DFT results

BaSiF<sub>6</sub> (R-3, #148) was studied in optPBE-vdW, where its calculated smallest direct gap equals 7.769 eV. Within DFT-LDA, a sheet of PbFI (-1% uniaxial strain in its plane, at right angles to a shortest lattice vector) is found to have a calculated smallest direct gap of 2.601 eV. beta-TeO2 (Pbca) (-1.6% uniaxial strain along [001]) was studied in DD-r2SCANH, where its calculated smallest direct gap equals 4.056 eV. Experiment gives unstrained TeO2 (Pbca) an optical gap of 3.7 eV (optical absorption). Within GW (G0W0 from r2SCAN), Cd<sub>4</sub>PbS<sub>5</sub> (R3m, #160) is found to have a calculated smallest direct gap of 2.261 eV. Within SCAN+rVV10, Ga<sub>4</sub>Al<sub>3</sub>InAs<sub>6</sub>Sb<sub>2</sub> (Cm, #8) (-1.2% uniaxial strain along [100]) is found to have a calculated smallest direct gap of 0.352 eV. Within HSE06 hybrid DFT, Cd<sub>3</sub>Zn<sub>3</sub>Se<sub>5</sub>Te (P3m1, #156) (-0.8% biaxial strain in the (0001) plane) is found to have a calculated smallest direct gap of 1.334 eV, a ΔE vs. the undeformed cell of 1.257 meV per atom and a mean in-plane stress σ<sub>∥</sub> (positive = tensile) of -0.774 GPa. CdZnTe2 (P-4m2) was studied in AM05, where its calculated smallest direct gap equals 0.901 eV. double perovskite MgLa<sub>2</sub>GeO<sub>6</sub> (-1% biaxial strain in the (0001) plane) was studied in DD-PBE0, where its calculated smallest direct gap equals 6.627 eV. Within HLE17, C<sub>4</sub>H<sub>12</sub>I<sub>4</sub>N<sub>2</sub> (P-1, #2) (at 3 GPa) is found to have a calculated smallest direct gap of 1.979 eV. Cu<sub>2</sub>CdSnTe<sub>4</sub> (I-42m, #121) (+1% uniaxial strain along [110]) was studied in HSE06 hybrid DFT, where its calculated smallest direct gap equals 0.645 eV. Rb<sub>4</sub>LiI<sub>5</sub> (Immm, #71) was studied in GGA-PBEsol, where its calculated smallest direct gap equals 3.524 eV. MgCd<sub>2</sub>Hg<sub>2</sub>Te<sub>5</sub> (Imm2, #44) was studied in evGW0@r2SCAN, where its calculated smallest direct gap equals 1.089 eV.